Ba6PtRu2O12Cl2 (P-3m1): calculated and measured properties

### Volume
| source | value | notes |
|---|---|---|
| measured | 19.04 Å³/atom | diffraction |
| r2SCAN meta-GGA | 19.35 Å³/atom | calculated |